Computed values

- r-BN (R3m), O substituting for N, 1 in 32: rVV10 (remark: doubtful: the moment doesn't fit the electron count, so bands are partly filled on this k-mesh) net magnetic moment of the simulation cell (spin only) 0.704 μB, highest spin moment of any atom 0.026 μB
- Ca2RuPt3Si4 (P-4m2), neutral Ru_Pt center (5-fold site), 30-atom cell, chemical potentials of the pure elements: r2SCAN+SOC (remark: doubtful: it includes the strain energy of another functional's geometry) formation enthalpy 1.27 eV
- TaNb6Co6 (R-3m): HSE06 density of states within about 0.4 eV of the Fermi energy 0.711 states/eV per atom
- Ta2Mo (P4/nmm): r2SCAN density of states within about 0.2 eV of the Fermi energy 0.857 states/eV per atom
- Sc2ZrGa2 (P4/mbm), (101) surface, 12.3 Å film: PET-OMAD-S (machine-learned potential) (remark: doubtful: the cells may differ in a second way, such as a distortion that only some of them made, so their differences needn't come from the stated change) surface energy 1.42 J m⁻²
- Rb2VCl3F (Immm), (100) surface plane, slab thickness = 6.3 Å: AM05 (remark: not the ground state) magnetic moment per atom 0.43 μ_B/atom
- ZrRh5In4 (P4/mmm), (110) surface plane, slab thickness = 6.9 Å: PBEsol surface energy 1.36 J m⁻²
- CuHfNS (R-3m), As_S center, on 1 of 8 sublattice sites: PBEsol ΔE_sub 1.70 eV
- Fr6Ga8Sn (Cm), intermediate defect pair: PET-MAD-S 1.6+D3(BJ) (machine-learned potential) pairwise interaction energy ΔE_int (positive = repulsive) 0.063 eV
- Rb5H3Cl2 (C2/m), (100) surface plane, slab thickness = 18.7 Å: PBEsol surface energy 0.24 J m⁻²
- Ba2Mg6Ge3 (P31m), neutral v_Ba center, cell size N_atoms = 33: HSE06 density of states within about 0.4 eV of the Fermi energy 0.307 states/eV per atom
- Cd4SSe3 (C2/m), neutral v_Se center (site 1 of 2), cell size N_atoms = 32: r2SCAN density of states within about 0.4 eV of the Fermi energy 0.110 states/eV per atom
- Zr2VCo3 (P63/mmc), (10-10) surface plane, slab thickness = 4.3 Å: PBEsol magnetic moment per atom 0.22 μ_B/atom
- Tl2Hg3Se4 (C2/c), neutral Hg_Tl center, 36-atom cell, chemical potentials of the pure elements: r2SCAN+SOC (remark: doubtful: it includes the strain energy of another functional's geometry) formation enthalpy 1.34 eV
- Ta2W, (110) film, about 9 Å thick ({611} on the underlying cubic axes): HSE06 density of states within about 0.2 eV of the Fermi energy 0.690 states/eV per atom
- cubic Laves phase Mg2Th, neutral Mg_Th center, supercell of 24 atoms, under magnesium-rich conditions: PET-OMat-S (machine-learned potential) formation enthalpy 0.43 eV
- LiYbCu2P2 (P-3m1), (10-10) surface, 3.4 Å film: r2SCAN surface energy 1.57 J m⁻²
- Sc4FeGa, slab model of the (010) surface, ca. 12 Å thick, in the ordered crystal's own setting, outermost Sc sites occupied by Hf: HSE06 density of states within about 0.2 eV of the Fermi energy 0.648 states/eV per atom
- Pt2NiGe4 (R-3m), (11-20) surface plane, slab thickness = 9.8 Å: MACE-MPA-0 (machine-learned potential) surface energy 0.92 J m⁻²
- Zn8S3Se2Te3 (Pm), neutral Te vacancy (site 3 of 3), 32-atom cell, from the pure elements: PBEsol formation enthalpy 2.63 eV
- Zn2SSe (Pm), neutral v_S center (site 4 of 4), 32-atom cell, chemical potentials of the pure elements: r2SCAN formation enthalpy 4.07 eV
- Pb2STe (R3m), (11-20) surface plane, slab thickness = 10.6 Å: MS0 (remark: doubtful: it includes the strain energy of another functional's geometry) surface energy 0.27 J m⁻²
- Cd5Se3Te2 (R3m), (010) surface, 8.8 Å film: HISS (remark: doubtful: it includes the strain energy of another functional's geometry) surface energy 0.28 J m⁻²
- Hf2Ti2NiPd (Pmn21): r2SCAN ρ 9.825 g/cm³, nearest-neighbor distance averaged over all atoms 2.516 angstrom, a 4.300 angstrom, lattice parameter b 6.447 angstrom, lattice parameter c 7.533 angstrom, average distance between Ni and its 9 nearest neighbours 2.720 angstrom
- WB (C2/c), S substituting for B, 1 in 14: r2SCAN ΔE_sub 4.45 eV
- SrZn5 (P6/mmm), Al_Zn center (6-fold site), on 1 of 30 sublattice sites: r2SCAN+SOC density of states within about 0.4 eV of the Fermi energy 0.346 states/eV per atom
- delafossite silver indium oxide: r2SCAN computed maximum bandgap in the neighbourhood of the Fermi energy 0.726 eV, computed gap between the highest occupied and lowest unoccupied levels 0.726 eV; vs lab value: optical gap = 1.9 eV (optical onset)
- LaYAgZn (P4mm): PBEsol V/N 24.0 A^3/atom
- clinopyroxene NaScGe2O6: BEEF-vdW (remark: doubtful: it includes the strain energy of another functional's geometry) formation energy from the elements -2.26 eV atom⁻¹
- LaIr2Ga2 (P4/nmm): BLYP density of states within about 0.2 eV of the Fermi energy 0.462 states/eV per atom
- Mg4Sc3Ag (P4/mmm): r2SCAN formation energy from the elements -0.08 eV atom⁻¹
- Nb3Te2 (I4/mmm): rev-vdW-DF2 density of states within about 0.2 eV of the Fermi energy 0.501 states/eV per atom